[DFT-PBE] Nb2O5 [Pmmn]: mean atomic volume = 14.3 Å^3/atom [expt.: Nb2O5 (C2/c): volume 11.91 Å³/atom (diffraction)]
[DFT-PBEsol] Ag3Cl4Cs [Pm-3m, #221]: ρ_calc = 4.839 g/cc, average nearest-neighbour interatomic distance = 2.950 Å, lattice parameter a = 5.900 Å, Cs–neighbour distance averaged over the 6 closest atoms = 2.950 Å, Ag–neighbour distance averaged over the 6 closest atoms = 2.950 Å
[DFT-PBE] Ge7Si3 [Cm, #8], substitutional B on the Si site (site 2 of 3), 1-in-9 replacement: lattice parameter a = 6.876 Å, b = 3.970 Å, cell length c = 16.39 Å, ⟨dNN⟩ (dopant site, 4-fold coordination) = 2.145 Å, atomic volume change ΔΩ/Ω0 = -2.828 %
[DFT (r2SCAN)] L12 NbZn3, (111) face, 9.1 Å thick film (remark: doubtful: it includes the strain energy of another functional's geometry): E_surf = 2.01 J/m2
[DFT (LDA)] sudburyite (PdSb) [P6_3/mmc, #194]: enthalpy of formation = -0.47 eV per atom
[DFT-PBEsol] O4PSb [P2_1/m, #11], (010) face, 7.3 Å thick film: calculated electronic band gap = 3.91 eV
[PBE+rVV10L] CNb2S MAX phase [P6_3/mmc, #194]: DOS near EF (about ±0.2 eV) = 0.408 states/eV per atom
[DFT-PBE] Si2GeSn [Cm]: DOS near EF (about ±0.4 eV) = 0.108 states/eV per atom
[DFT-PBEsol] ScZnInO4 [R3m], (11-20) surface, 5.1 Å film: calculated electronic band gap = 1.71 eV
[DFT-PBE] hexagonal CoNiP [P-62m, #189] (remark: doubtful): DOS near EF (about ±0.4 eV) = 0.580 states/eV per atom
[MACE-MPA-0 (machine-learned potential)] NiFe [P4/nmm]: mean atomic volume = 11.5 Å^3/atom [expt.: NiFe (P4/mmm): volume 11.49 Å³/atom (diffraction)]
[PBE+D3] tetragonal Na3PS4: enthalpy of formation = -1.09 eV per atom
[DFT (r2SCAN)] Hf2TiSnO8 [P2] (remark: doubtful: it includes the strain energy of another functional's geometry): mixing enthalpy with respect to P2/c HfTiO4 and P2/c HfSnO4 = 9.436 meV atom⁻¹
[HSE06@PBE] zincblende CSn, (110) face, slab thickness 7.2 Å, H-passivated: ionization potential (IP) = 5.01 eV
[HSE03] AsIn3PSb [P3m1, #156], (11-20) face, 8.7 Å thick film: ionization potential (IP) = 5.14 eV
[DFT (r2SCAN)] GaAl2P2As [Imm2], (010) surface, 3.9 Å film: average nearest-neighbour interatomic distance = 2.305 Å, slab thickness d between the centres of the outermost atoms = 3.386 Å, shortest interatomic distance d_min = 2.282 Å
[rev-vdW-DF2] GaGeSbTe4 [R3m, #160], two-dimensional crystal, 2-layer stack: DOS near EF (about ±0.2 eV) = 0.283 states/eV per atom
[DFT-PBE] Ge2O12SiSn3 [P2, #3]: enthalpy of formation = -1.64 eV per atom
[DFT (LDA)] BrClHf2N2 [R3m, #160], two-dimensional crystal, 1L: cleavage energy Ecl = 0.21 J/m2
[r2SCAN+rVV10] RuCoAl2 [R-3m]: DOS near EF (about ±0.4 eV) = 0.554 states/eV per atom
[PBE+D3] S2SeZn3 [P3m1, #156], (11-20) face, 5.8 Å thick film: E_surf = 0.65 J/m2
[DFT (r2SCAN)] rocksalt PbTe [Fm-3m, #225], (001) face, 12.9 Å thick film: average nearest-neighbour interatomic distance = 3.064 Å, slab thickness d between the centres of the outermost atoms = 9.864 Å, shortest interatomic distance d_min = 3.048 Å
[DFT-PBE] CdHgS4Zn2 [P3m1, #156], (11-20) face, 6.0 Å thick film: CBM depth below vacuum = 4.18 eV
[PBE0@PBE] sodalite-type Al6Ca4O13, substitutional N on the O site (3-fold site), 7.69% N-doped: calculated highest occupied to lowest unoccupied eigenvalue gap = 3.957 eV, net spin magnetisation per cell = 1 μB, max. atomic spin moment ms = 0.282 μB
[PET-OMat-S (machine-learned potential)] Al2As3GaIn3P3 [P31m, #157]: longitudinal wave speed cL in a polycrystal = 4.876 km/s, polycrystalline shear wave velocity = 2.725 km/s, ΘD (elastic) = 308.9 K
[HSE06@PBE] AlBNP [P3m1, #156], (11-20) face, 6.3 Å thick film: CBM depth below vacuum = 3.03 eV
[DFT-PBEsol] AlCNbTi [P-6m2, #187]: DOS near EF (about ±0.4 eV) = 0.344 states/eV per atom
[DFT-PBE] CsCl-type CsI, (110) face, 13.2 Å thick film: ionization potential (IP) = 4.95 eV [expt.: CsI (Pm-3m): ionisation energy 6.4 eV (photoemission threshold)]
[HSE06@PBE] GaLiS2 [I-42d, #122], (110) face, 4.0 Å thick film: calculated Eg^dir = 4.315 eV [expt.: bulk GaLiS2 (orthorhombic Pna21): band gap 4.15 eV (single crystal, optical absorption)]
[DFT-PBEsol] Si4Ti3Zr [Pm, #6], neutral missing Ti atom (site 3 of 3), 32-atom simulation cell, with respect to the elemental phases: ΔEf = 3.69 eV
[PBE+D3] AlN, (10-10) face, 21.4 Å thick film: ionization potential (IP) = 5.54 eV [expt.: AlN (P63mc): ionisation energy 9.5 eV (air-exposed epitaxial film, unchanged after sputter and anneal, synchrotron ARUPS)]
[DFT (LDA)] C3Nb2Ta3Ti [Cm, #8], neutral missing Ta atom (site 3 of 3), 27-atom supercell: DOS near EF (about ±0.4 eV) = 0.581 states/eV per atom